Calculated properties

Ti2CN in P3m1 / r²SCAN / ρ 5.135 g/cm^3 / mean nearest-neighbour (NN) spacing 2.128 Å / unit-cell edge length a 3.030 Å / c 14.85 Å
InAlN2 in Cm / GGA-PBE / electron effective mass m* 0.16 mₑ
Sb₄S₃Te₃ in C2/m / r2SCAN+D3(BJ) / unit-cell edge length a 20.66 Å / lattice parameter b 4.085 Å / c 6.939 Å / ρ 5.495 g/cm^3 / mean nearest-neighbour (NN) spacing 2.755 Å / β (conventional cell) 94.25 deg
scandium aluminate in R3m / MACE-MPA-0+D3(BJ) (machine-learned potential) / atomic volume 11.0 Å^3/atom [observed: ScAlO3 (Pnma): volume = 9.30 Å³/atom (283 K, diffraction)]
Cu₆GaSn in Pmm2 / PBEsol+D3(BJ) (remark: doubtful: it includes the strain energy of another functional's geometry) / heat of formation -0.09 eV/atom
NaLiAu₂Se₂ in P4mm / WC / atomic volume 20.2 Å^3/atom
zinc-blende aluminum arsenide, -1.5% equibiaxial strain in (001) / PBE0@PBE / calculated direct band gap 3.283 eV [observed: unstrained AlAs (zinc blende, F-43m): smallest direct gap = 3.03 eV (300 K)]
CSiO₄ in I-4 / HSEsol / calculated direct band gap 9.078 eV
GeSi3 in Cm / r²SCAN (remark: doubtful: it includes the strain energy of another functional's geometry) / heat of formation 0.01 eV/atom
In₃GaSe₄ in P3m1, +2% strain along [11-20], no Poisson relaxation / HSE06@PBE / calculated direct band gap 0.771 eV
Sr2SnTiO6 in I4/m / GGA-PBEsol / static dielectric constant ε0 30.8
ZnTaSbO₆ in F-43m / GGA-PBEsol / ρ 6.514 g/cm^3 / mean nearest-neighbour (NN) spacing 2.037 Å / unit-cell edge length a 7.793 Å / average distance from the Zn site to its 12 nearest neighbors 2.755 Å